Simulation summary

Calculations on NaGa₄ (I4/mmm) with DFT (PBEsol) yield a D(E) averaged from about 0.2 eV below to about 0.2 eV above EF of 0.208 states/eV per atom.

With PET-OMAD-S (machine-learned potential), we obtain for Ta₂NbCN₂ (Amm2) an isotropic shear modulus μ (Hill approximation) of 162.1 GPa and a modulus of elasticity (Hill average) of 409.3 GPa.

With r²SCAN+D3(BJ), we obtain for the point defect In_Sn in ZrSnSe₄ (P3̄m1) (1 out of 4) (remark: doubtful) a cell length c of 12.43 Å.

Calculations on Ni₃AgAl₆ (P3̄m1) with MACE-MPA-0 (machine-learned potential) yield a ΘD (elastic) of 504.5 K.

Calculations on the neutral point defect V_Pt in L11 PtPd (32-site supercell) with DFT (PBEsol) (remark: doubtful) yield a D(E) averaged from about 0.4 eV below to about 0.4 eV above EF of 1.533 states/eV per atom.

Calculations on MnBi₂Se₂Te₂ (R3̄m) with LDA (VWN) yield a computed E_gap of 0.3 eV.

With DFT (r2SCAN), we obtain for NbMo₂ (P3̄m1) a D(E) averaged from about 0.2 eV below to about 0.2 eV above EF of 0.510 states/eV per atom.

With RPBE, we obtain for cubic Mg₂Sn (111) (15.6 Å thick film) an electron affinity of 3.0 eV.

With r²SCAN+D3(BJ), we obtain for ordered As₂S₂Te₀.₅Se₀.₅ (Imm2) (remark: doubtful: the cell and its end members may not have kept one structure) a mixing energy relative to As₂S₂Te and As₂S₂Se in the I41md structure of 2.361 meV/atom.

With DFT (LDA), we obtain for Ge₂Sb₂Te₅ (010) (Cm) (12.2 Å thick film) a computed lowest direct bandgap of 0.561 eV. In the lab, bulk Ge2Sb2Te5 (alloy, P-3m1) shows an optical gap of 0.5 eV (optical absorption edge).

Calculations on the (101) surface of NaGaTe2 (I4/mcm) (15.5 Å film) with DFT (r2SCAN) yield a computed E_gap of 0.9 eV.

With DFT (r2SCAN), we obtain for the point defect Pt_Ir in LaIrSi₃ (I4mm) (1 out of 5) a D(E) averaged from about 0.4 eV below to about 0.4 eV above EF of 0.302 states/eV per atom.